First-principles data

Formula & Symmetry & Case & experiment & Method & Result \\
\hline
tetragonal Mo2N & - & - & volume = 11.76 Å³/atom (diffraction) & DFT-PBEsol & volume per atom 12 Å³/atom \\
lithium titanium chromium oxide Li2Ti2CrO7 & P21/m & - & - & PBE+U & magnetic moment per atom 0.2 μB per atom \\
bismuth iron aluminum oxide Bi2FeAlO6 & P4/mmm & at 3 GPa & - & DFT-PBEsol & change in cell volume -1.477 % \\
niobium vanadium nitride Nb4VN5 & P-6m2 & - & - & DFT-PBEsol & density of states within about 0.2 eV of the Fermi energy 0.141 states/eV per atom \\
Sr2BiNbO6 & I4/m & at 5 GPa & - & mBJ & conduction-band effective mass 0.68 m₀ \\
FeCoNi intermetallic & I4mm & +2% biaxial strain in the (100) plane, other dimensions held & - & DFT-PBE & density of states within about 0.2 eV of the Fermi energy 1.127 states/eV per atom; average Fermi velocity 2.569 10⁵ m/s; spin polarisation of the electronic states near the Fermi level -72.04 %; highest spin magnetic moment among all atomic sites 2.690 Bohr magnetons; average in-plane stress (tensile positive) 7.526 GPa \\
HfZr3O8 & Amm2 & - & - & DFT (LDA) & computed bandgap energy 4.0 eV \\
calcium hafnium palladium phosphide CaHfPd4P4 & C2/m & +1% uniaxial strain along [010] & - & MACE-MPA-0 (machine-learned potential) & volume per atom 16 Å³/atom \\